DFT results

Compound; Space group; observed; Method; V/N [Å³ per atom]
cubic CdMn3N; Pm-3m; -; r²SCAN; 13.3
hexagonal Ni4MnLa; P6222; -; r²SCAN; 14.8
orthorhombic Fe2Y5Te2; Cmcm; volume = 25.20 Å³/atom (diffraction); r²SCAN; 25.7
triclinic RuNi3Na2O8; P-1; -; r2SCAN+U; 11.6
trigonal TiAlKO4; P-3; -; r²SCAN; 15.4
orthorhombic Ba(OH)2·H2O; Pmc21; -; PBE; 12.3
orthorhombic HgNa2Cl4; Imma; -; r²SCAN; 25.4
cubic TlAgLi2; F-43m; -; r²SCAN; 18.2
orthorhombic MnNiNa2O4; Imma; -; r²SCAN; 9.8
spinel Cr2HgS4; -; -; PBE; 19.7
trigonal MoTaTiO6; P-31m; -; r2SCAN+U; 11.1
monoclinic ordered Ba0.5Ca0.5P3; Cm; -; r2SCAN+rVV10; 22.3
triclinic Fe4As3P2S3; P1; -; r²SCAN; 14.1
monoclinic Fe9Sr3O16; Cm; -; r²SCAN; 12.9
tetragonal BiCaK; P4/nmm; -; PBE; 41.6
KMgInAs2; P2/m; -; HSEsol; 26.8
monoclinic (C4H6N2Br)Br; P21/m; -; r2SCAN+D4; 14.4
trigonal Hg3GeO2F6; P-3m1; -; r2SCAN+rVV10; 16.0
triclinic Cr3O7Se2F5; P1; -; r2SCAN+rVV10; 12.6
Sb6O13; Imm2; -; r²SCAN; 14.4
triclinic Bi2Si2O7; P-1; -; r²SCAN; 13.5
cubic PtIrSc2; Fm-3m; -; PBE; 17.4
cubic TcMoTi2; Fm-3m; -; r²SCAN; 15.2
MgNi2WN4; I4/mmm; -; r²SCAN; 9.3